DFT results

[LDA] CoBr₂ (cobaltous bromide) in P3̄m1, No. 164: maximum atom-resolved spin moment = 2.334 μB [measured: ordered moment = 2.8 μB (hexagonal, for Co, neutron diffraction)]
[SevenNet-0+D3(BJ) (machine-learned potential)] Sc₂InGaO₆ in P6̄m2, No. 187: C44 = 71.91 GPa
[MACE-MPA-0 (machine-learned potential)] Zn2SbBr in R-3m: mean atomic volume = 23 Å3/atom
[LDA] NiAs-type chromium(II) telluride: total magnetic moment per atom = 1.9 μB per atom [measured: saturation moment per atom = 1.2 μB (extrapolated to 0 K)]
[PBE] Cs2NaCoF6 in Fm-3m, -1.5% uniaxial strain along [111], other dimensions held: spin polarisation near the Fermi level = -100 %, maximum atom-resolved spin moment = 3.008 μB
[vdW-DF-C09] PbSnSSe in Amm2, No. 38, uniaxial [100] strain of +0.8%: mean atomic volume = 26 Å3/atom
[PET-OMat-S (machine-learned potential)] GeSi₂O₆ in C2, No. 5, uniaxial [001] strain of +1%: E_strain = 0.380 meV per atom, tension-positive uniaxial stress = 0.881 GPa
[PET-MAD-S 1.6 (machine-learned potential)] SnSi5C2Ge4 in Cm (remark: without LO-TO splitting): top zone-centre optical mode = 709 1/cm
[PBE] Ni3Pd in Fm-3m, at 2 GPa: mean atomic volume = 12 Å3/atom
[PBE] Y₂OTe₂ in P6̄m2, No. 187: C13 = 18.92 GPa, C33 = 163.0 GPa, C44 = 9.38 GPa, ν_H = 0.340, polycrystalline longitudinal elastic wave velocity v_l = 4.035 km/s, isotropic aggregate V_S = 1.985 km/s
[PBEsol] SnSiO₄ in P2₁, No. 4: mean atomic volume = 15 Å3/atom
[WC] Ni4AuCuSn2 in Amm2, +1% uniaxial strain along [100], other dimensions held: density of states within about 0.2 eV of the Fermi energy = 0.596 states/eV per atom
[PW91] Cd₂ZnTe₃ in I4̄m2, No. 119: mean atomic volume = 35 Å3/atom
[SevenNet-l3i5 (machine-learned potential)] Ga₅AlN₆ in Cm, No. 8, +1.6% isotropic strain within the (010) plane: mean atomic volume = 12 Å3/atom
[PBEsol] AuPd₄In₃ in P6̄m2, No. 187: ρ_calc = 11.09 g/cm³, mean nearest-neighbor separation = 2.776 angstrom, unit cell dimension a = 2.978 angstrom, unit-cell parameter c = 18.86 angstrom, average distance from the Pd site to its 12 nearest neighbors = 2.866 angstrom
[PBEsol] Cs2CuF4 in I4/mmm, on the lattice of Cs2AgF4 (remark: doubtful: the cells may be in different spin or electronic states, so their differences needn't come from the stated change): total magnetic moment per atom = 0.1 μB per atom
[PET-MAD-S 1.6 (machine-learned potential)] VNbC₂ in P4/mmm, No. 123: C44 = 111.1 GPa, ν_H = 0.248, polycrystalline longitudinal elastic wave velocity v_l = 8.219 km/s, isotropic aggregate V_S = 4.756 km/s, Debye characteristic temperature from elastic data = 722.2 K
[PBE] MgGeO₃ (magnesium metagermanate) in I4/mcm, No. 140, 2.5 GPa (remark: doubtful): m_h* (harmonic average over directions) = 2.094 mₑ
[PBE+U] MoVO₃F₂ in Cmcm, No. 63: total magnetic moment per atom = 0.4 μB per atom
[HSE06] Ag₂TaNbS₆ in Pmc2₁, No. 26: calculated band gap E_g = 1.2 eV
[PBE] W4Se5Te3 in Cm (remark: doubtful: it includes the strain energy of another functional's geometry): E_form = -0.3 eV/atom
[PBEsol] Ru₈N₅ in P4/mmm, No. 123, at the lattice parameters of Ta₈N₅: density of states within about 0.4 eV of the Fermi energy = 1.389 states/eV per atom, spin polarisation near the Fermi level = -1.40 %, maximum atom-resolved spin moment = 0.437 μB
[PBE] cubic calcium manganese oxide, 2.5 GPa: total magnetic moment per atom = 0.0 μB per atom
[PBE] La2GaAlS6 in C2/m: E_form = -1.4 eV/atom
[PBEsol] HfZrO₄ (hafnium zirconate) in P2₁/m, No. 11, +1.6% isotropic strain within the (001) plane: maximum distance from Zr to its first-shell neighbors = 2.086 angstrom, lattice strain Δd/d_0 of the (001) planes = -1.236 %
[revPBE+D3(BJ)] Cu3Au-type AuAg₃: calculated band gap E_g = 0.0 eV
[PBE+D3(BJ)] ScSbSTe₂ in R3m, No. 160: E_form = -0.7 eV/atom
[PET-MAD-S 1.6 (machine-learned potential)] rock-salt aluminum monophosphide in Fm3̄m, No. 225: mean atomic volume = 16 Å3/atom
[r²SCAN] Cu₃Cr₂MnO₆ in C2/m, No. 12: maximum atom-resolved spin moment = 3.890 μB
[MS2] TiGeSi₂O₈ in Imm2, No. 44: m_h* (harmonic average over directions) = 1.460 mₑ
[GFN1-xTB (tight binding)] VN (vanadium(III) nitride) in P6₃/mmc, No. 194: mean atomic volume = 8 Å3/atom [measured: VN (Fm-3m): volume = 8.82 Å³/atom (293 K, diffraction)]
[rev-vdW-DF2] TaWS₄ in P6̄m2, No. 187: mean atomic volume = 19 Å3/atom